First-principles data

With DFT (LDA), we obtain for a (112̄0)-oriented ordered GaP₀.₅As₀.₅ surface (P3m1) (film thickness 3.9 Å) an electron affinity χ of 3.95 eV.
Calculations on a (0001)-oriented GaInO₃ surface (R3̄) (film thickness 18.8 Å) with DFT (r2SCAN) yield an electron affinity χ of 3.92 eV.
Calculations on the (110) surface of PdPtS2 (Pmm2) (15.1 Å film) with DFT (PBEsol) yield an electron affinity χ of 5.30 eV.
Calculations on a (112̄0)-oriented In₂CTe surface (R3m) (film thickness 6.0 Å) with DFT (PBE) yield an electron affinity χ of 4.36 eV.
Calculations on a (110)-oriented anatase titanium dioxide surface (film thickness 6.7 Å) with DFT (PBE) yield an electron affinity χ of 4.34 eV. When TiO2 (anatase, I41/amd) is measured, the electron affinity is 3.9 eV.
With PBE+D3(BJ), we obtain for the (100) surface of Cd5SSe4 (Imm2) (8.7 Å film) an electron affinity χ of 4.05 eV.
With PBE+D3(BJ), we obtain for a sheet of BiSbTe3 (P21/m) (2 layers) an electron affinity χ of 4.32 eV.
With DFT (LDA), we obtain for a (010)-oriented In₂AlAs₂Sb surface (Imm2) (film thickness 8.6 Å) an electron affinity χ of 4.23 eV.
Calculations on a sheet of Ga4Se3S with PBE+D3 (remark: doubtful) yield an electron affinity χ of 3.86 eV.
With DFT (PBEsol), we obtain for the (010) surface of SnGe3Te4 (Cm) (6.3 Å film) an electron affinity χ of 4.33 eV.
Calculations on a (101̄0)-oriented hexagonal gallium nitride surface (film thickness 11.2 Å) with DFT (LDA) yield an electron affinity χ of 4.59 eV. Experiment gives it an electron affinity of 4.06 eV ((10-10) face, scanning tunnelling spectroscopy in vacuum).
With revPBE, we obtain for a (112̄0)-oriented HgCdSTe surface (R3m) (film thickness 6.6 Å) an electron affinity χ of 3.64 eV.
Calculations on a two-dimensional crystal of HfSSe (P3m1) (layer count 4) with DFT (PBEsol) yield an electron affinity χ of 5.18 eV.
With PBE+D4, we obtain for a sheet of Sb2SeTe2 (R-3m) (1 layer) (remark: doubtful) an electron affinity χ of 3.25 eV.
With DFT (PBEsol), we obtain for the (10-10) surface of wurtzite InP (P63mc) (14.4 Å film) an electron affinity χ of 4.22 eV. As measured, InP (zincblende, F-43m) has an electron affinity of 4.35 eV (300 K).
Calculations on a (001)-oriented alpha-cristobalite germania surface (P4₁2₁2) (film thickness 7.2 Å) with HSE06@PBE yield an electron affinity χ of 5.29 eV.
Calculations on a two-dimensional crystal of alpha-tin monoxide (layer count 4) with DFT (LDA) yield an electron affinity χ of 4.17 eV. Measurements on SnO (P4/nmm) find an electron affinity of 3.8 eV (printed film about 4 nm thick, UPS).
With DFT (PBE), we obtain for a (001)-oriented alpha-cristobalite-like carbon dioxide surface (film thickness 8.5 Å) an electron affinity χ of 3.53 eV.
Calculations on a sheet of MoSeTe (P63mc) (3 layers) with DFT (PBE) (remark: doubtful) yield an electron affinity χ of 5.30 eV.
With PBE+D3(BJ), we obtain for a two-dimensional crystal of MnBiSbTe₄ (R3m) (layer count 2) an electron affinity χ of 4.08 eV.
With DFT (PBE), we obtain for a (112̄0)-oriented delafossite copper indium oxide surface (R3̄m) (film thickness 8.4 Å) an electron affinity χ of 4.40 eV.
With DFT (PBEsol), we obtain for a (100)-oriented β-cesium chromium trichloride surface (film thickness 18.6 Å) (remark: not the ground state) an electron affinity χ of 2.92 eV.
Calculations on a (010)-oriented cotunnite-type calcium hydride surface (film thickness 7.1 Å) with RPBE yield an electron affinity χ of 1.14 eV.
Calculations on a (110)-oriented chalcopyrite silver indium telluride surface (film thickness 9.1 Å) with DFT (PBEsol) yield an electron affinity χ of 4.09 eV.
Calculations on the (100) surface of GeSc2Te4 (I-4m2) (8.7 Å film) with SCAN yield an electron affinity χ of 4.14 eV.
Calculations on a sheet of Hg2SiO4 (Fddd) (2 layers) with hybrid DFT (HSE06) yield an electron affinity χ of 3.60 eV.
With AM05, we obtain for a (112̄0)-oriented hexagonal zinc telluride surface (P6₃mc) (film thickness 10.7 Å) an electron affinity χ of 3.06 eV. Experimentally, ZnTe (cubic, F-43m) has an electron affinity of 3.5 eV.
With AM05, we obtain for a (110)-oriented BiNbTe₄ surface (Imma) (film thickness 5.7 Å) an electron affinity χ of 4.43 eV.
Calculations on a two-dimensional crystal of CdI2-type magnesium bromide (P3̄m1) (layer count 2) with PBE+D3(BJ) yield an electron affinity χ of 2.63 eV.
With DFT (PBE), we obtain for a (112̄0)-oriented Cd₂Hg₂S₃Se surface (P3m1) (film thickness 6.4 Å) an electron affinity χ of 4.33 eV.
Calculations on a (101̄0)-oriented ordered Mg₀.₅Zn₀.₅Se surface (P6₃mc) (film thickness 3.6 Å) with AM05 yield an electron affinity χ of 3.24 eV.
With DFT (PBEsol), we obtain for the (11-20) surface of RbGdS2 (R-3m) (8.1 Å film) an electron affinity χ of 2.70 eV.